Simulation summary

At the r2SCAN+rVV10 level, VReB4 (space group P-6m2) shows a density of states within about 0.4 eV of the Fermi energy of 0.268 states/eV per atom. According to r2SCAN meta-GGA, WVS4 (space group P-6m2, No. 187) has a density of states within about 0.4 eV of the Fermi energy of 0.176 states/eV per atom, a spin polarization near the Fermi level of -56.28 % and a maximum local spin moment of 0.996 μB. According to rev-vdW-DF2, the YSc2In2N5(100) surface (space group C2/m, No. 12) (thickness t = 9.5 Å) has an E_vac − E_F of 5.31 eV. According to r2SCAN meta-GGA, Mn5Pt3Ni4 (space group Pm, No. 6) (remark: not the ground state; doubtful: it includes the strain energy of another functional's geometry) has an E_form of -0.30 eV atom⁻¹. Experimentally, TiFe2Sn (Fm-3m) has a volume of 14.01 Å³/atom (diffraction). At the r2SCAN meta-GGA level, Heusler TiFe2Sn (space group Fm-3m) shows a volume per atom of 13.4 A^3/atom. According to DFT (PBE), InBi (space group P4/nmm, No. 129) (remark: doubtful) has a density of states within about 0.2 eV of the Fermi energy of 0.287 states/eV per atom. At the PBE+D3(BJ) level, WHfS4 (space group P-6m2, No. 187) (remark: doubtful) shows a density of states within about 0.4 eV of the Fermi energy of 0.155 states/eV per atom. At the r2SCAN+rVV10 level, a freestanding sheet of ordered In0.5Ga0.5S (space group P-3m1, No. 164) (2 layers thick) shows a directionally averaged hole effective mass (harmonic mean) of 6.386 m0. At the DFT (PBE) level, a (001) film of HfO2 (about 13 Å thick, with Se for the outermost O) shows an electron affinity of 4.03 eV. According to DFT-LDA, the MnP-type NiGe(110) surface (thickness t = 8.7 Å) (remark: doubtful: it includes the strain energy of another functional's geometry) has a surface energy σ of 2.03 J/m^2. At the optB88-vdW level, a freestanding sheet of Cu2WS2Se2 (space group Cmm2, No. 35) (2 layers thick) shows a calculated E_g^dir of 1.489 eV. At the mBJ level, Ge-site Sb (Sb_Ge) in cristobalite-type GeO2 (space group P41212, No. 92) (1 of 8 replaced) shows a total spin magnetic moment of the cell of 1 μB and a maximum local spin moment of 0.269 μB. According to r2SCAN meta-GGA, the Mg2PCl(11-20) surface (space group P-6m2, No. 187) (thickness t = 6.7 Å) has a surface energy σ of 0.37 J/m^2. At the DFT (PBE) level, a neutral Sb vacancy (site 4 of 4) in TaNb3Sb4 (space group Pmm2) (32-atom cell, from the pure elements) (remark: doubtful) shows a defect formation energy of 3.77 eV. According to r2SCAN meta-GGA, the (110) surface of Nb5CN4 (space group I4/m) (14.8 Å film) has a calculated energy band gap of 0.00 eV. According to DFT-LDA, a freestanding sheet of 1T-TaS2 (2 layers thick) has a cleaving energy of 0.31 J/m^2. According to r2SCAN meta-GGA, the Th2Cu(101) surface (space group I4/mcm, No. 140) (thickness t = 11.1 Å) has a surface energy σ of 1.29 J/m^2. According to MEAM (force field), the wurtzite AlN(10-10) surface (space group P63mc, No. 186) (thickness t = 8.1 Å) has a surface energy σ of 1.61 J/m^2. In experiments on the (111) surface of Fe (Im-3m), the work function is 4.81 eV (bcc, single crystal, (111) face, photoemission). According to DFT-LDA, the alpha-Fe(111) surface (thickness t = 4.0 Å) has an E_vac − E_F of 4.32 eV. According to DFT (PBE), ordered BaSe0.75S0.25 (space group Pm-3m, No. 221) has a mass density of 4.719 g/cm³, a ⟨d_NN⟩ of 3.302 angstrom, a unit cell dimension a of 6.603 angstrom, an avg. distance from S to its 6 NNs of 3.302 angstrom and an avg. distance from Se to its 6 NNs of 3.302 angstrom. According to HSE06 hybrid DFT, the hexagonal CrSi2(0001) surface (thickness t = 10.5 Å) has an electron affinity of 3.78 eV. According to r2SCAN meta-GGA, a neutral W antisite on the Ti site (W_Ti) in TiW2B6 (space group R-3m, No. 166) (36-atom supercell, elemental reference states) has a defect formation energy of 3.68 eV. According to DFT (PBE), the Fe2CoMn(110) surface (space group P4/mmm, No. 123) (thickness t = 5.9 Å) has an electronic density of states at the Fermi level N(E_F) of 1.175 states/eV per atom, a spin polarization near the Fermi level of 11.34 % and a maximum local spin moment of 3.033 μB. At the DFT (PBEsol) level, Ni5Pd3Ag2Cu2In4 (space group Cm, No. 8) shows a mass density of 10.25 g/cm³, a ⟨d_NN⟩ of 2.624 angstrom, a unit cell dimension a of 10.89 angstrom, a unit-cell parameter b of 8.811 angstrom, a length of lattice vector c of 5.509 angstrom and a β (conventional cell) of 119.9 degrees. According to DFT (PBEsol), Si-site Ga (Ga_Si) (next to 2 Ge, 1 Pd and 5 Pt) in Pt3PdGeSi3 (space group Pm, No. 6) (x_Ga = 16.7%) has a density of states within about 0.4 eV of the Fermi energy of 0.232 states/eV per atom. According to HSE06 hybrid DFT, AlB3N4 (space group P3m1, No. 156) has a calculated energy band gap of 4.91 eV. When WS2 (R3m) is measured, the ionisation energy is 5.74 eV (film, 1 layer). According to DFT (PBE), a freestanding sheet of tungstenite (WS2) (space group P63/mmc, No. 194) (3 layers thick) has an ionization potential of 5.24 eV. At the MACE-MPA-0 (machine-learned potential) level, Sn3PbSe4 (space group Pm-3m, No. 221) shows a highest phonon frequency at q = 0 for the cell used in the calculation of 96.19 cm^-1 and a mixing energy relative to PbSe and SnSe in the Fm-3m structure of 4.347 meV per atom. At the SevenNet-l3i5 (machine-learned potential) level, HfSn2GeO8 (space group Imm2, No. 44) shows a G_H of 90.59 GPa, a Young's modulus (Voigt–Reuss–Hill average) of 234.2 GPa and a Poisson's ratio (Voigt–Reuss–Hill average) of 0.293. At the DFT (PBE) level, neutral interstitial Tl (Tl_i) in Tl3ClBr2 (space group P-6m2, No. 187) (24-atom supercell, -2.4% in-plane biaxial strain, (0001)-oriented in the ordered crystal's frame, pure-element reservoirs) shows a defect formation energy of 1.12 eV. At the PBE+D3(BJ) level, Mo-site Nb (Nb_Mo) in ordered W0.5Mo0.5Se2 (space group P-6m2, No. 187) (1 of 4 replaced) shows a substitutional energy of -0.47 eV. At the SevenNet-0 (machine-learned potential) level, HfNb3O8 (space group C222, No. 21) shows an E_form of -2.69 eV atom⁻¹.